Simulation summary

Calculations on SrMn4CrO7 in Cmc21 with r²SCAN yield a net moment of 0.17 μB/atom.

Calculations on Rb2Mn2O3 in I213 with r²SCAN yield a net moment of 0.00 μB/atom.

Calculations on EuAgAs in P6_3/mmc, hexagonal with GGA-PBE yield a net moment of 2.33 μB/atom. When it is measured, the saturation moment per atom is 2.25 μB (single crystal, in a saturating field, along c, 2 K, dc magnetization at 9 T).

With LDA+U, we obtain for MnCl2 in C2/m, monoclinic (+4.5% shear strain between [010] and [100]) a net moment of 0.00 μB/atom.

Calculations on Li2MnV3O8 in R3m, rhombohedral (-1.5% uniaxial strain along [0001]) with PBE+U yield a net moment of 0.57 μB/atom.

Calculations on AgPdCrF6 in P-31c, trigonal with r²SCAN yield a net moment of 0.56 μB/atom.

Calculations on Mn2CoPO7 in Cm, monoclinic with r²SCAN yield a net moment of 0.00 μB/atom.

With GGA-PBEsol, we obtain for InMnH3 in R3m, rhombohedral a net moment of 0.20 μB/atom.

With revTPSS, we obtain for Pt3Fe in R-3m, rhombohedral a net moment of 0.91 μB/atom. In the lab, Pt3Fe (disordered, Fm-3m) shows a saturation moment per atom of 1 μB (disordered by plastic deformation, 24.9 at.% Fe).

Calculations on CrCuSeTe in P3m1 (+0.8% uniaxial strain along [0001]) with GGA-PBEsol yield a net moment of 0.76 μB/atom.

With LDA, we obtain for MnFe2Si in Fm-3m, cubic (+2% uniaxial strain along [111]) a net moment of 0.75 μB/atom. Experimentally, unstrained MnFe2Si (L2_1, Fm-3m) has a saturation moment per atom of 0.44 μB.

With LDA, we obtain for CoPtPdMn in Pmmm, orthorhombic (-0.8% uniaxial strain along [010]) a net moment of 0.00 μB/atom.

Calculations on FeSn2 in Fmmm, orthorhombic (-1% uniaxial strain along [001]) with GGA-PBE yield a net moment of 0.00 μB/atom.

Calculations on AgMnBO3 in C2/c with r²SCAN yield a net moment of 0.00 μB/atom.

With GGA-PBE, we obtain for RuCo in P3m1, trigonal a net moment of 0.56 μB/atom.

With GGA-PBE, we obtain for Cu2TiPd in P4/mmm, tetragonal a net moment of 0.34 μB/atom.

Calculations on CaRhCrO4 in P212121 with PBE+U yield a net moment of 0.00 μB/atom.

Calculations on Co2Ag2AlAs in P3m1 with GGA-PBEsol (remark: doubtful) yield a net moment of 0.00 μB/atom.

Calculations on CrFeO3 in R3c, rhombohedral (+2% biaxial strain in the (0001) plane, other dimensions held) with LDA+U yield a net moment of 0.00 μB/atom.

Calculations on NiPSe3 in C2/m, monoclinic (on the lattice of NiPS3) with rev-vdW-DF2 yield a net moment of 0.00 μB/atom.

Calculations on FeCoPd2 in F-43m, cubic with GGA-PBE yield a net moment of 1.35 μB/atom.

With GGA-PBEsol, we obtain for MnSnBi in Fmmm, orthorhombic (-2.25% biaxial strain in the (010) plane) a net moment of 0.97 μB/atom.

With r²SCAN, we obtain for antiperovskite Fe3RhN (-1% biaxial strain in the (001) plane) a net moment of 1.91 μB/atom. Measurements on unstrained Fe3RhN (Pm-3m) find a net moment of 1.66 μB/atom (from the saturation magnetisation).

Calculations on La2FeAl3 in R-3m, rhombohedral with GGA-PBE yield a net moment of 0.36 μB/atom.

Calculations on FePtNi6 in Cmcm with GGA-PBEsol yield a net moment of 0.86 μB/atom.

With SCAN, we obtain for Ru3Co in Imm2, orthorhombic a net moment of 0.30 μB/atom.

With GGA-PBEsol, we obtain for PtCo3SiS2 in R-3m, rhombohedral a net moment of 0.36 μB/atom.

Calculations on TlCrS2 in R-3m, rhombohedral with GGA-PBEsol (remark: not the ground state) yield a net moment of 0.00 μB/atom. Experimentally, TlCrS2 (phase not stated) has a saturation moment per atom of 0.497 μB (powder, 3 K).

Calculations on Cu2NiSnS4 in I-4, tetragonal (-0.75% biaxial strain in the (001) plane) with GGA-PBEsol yield a net moment of 0.05 μB/atom.

With r²SCAN, we obtain for BaFe2C2O7 in Cmcm a net moment of 0.00 μB/atom.

With r²SCAN, we obtain for YCu2Er in Fm-3m, cubic (on the lattice of YCu2In) a net moment of 0.73 μB/atom.

Calculations on RbFeZr2O6 in Amm2, orthorhombic with HSE06 (remark: not the ground state) yield a net moment of 0.50 μB/atom.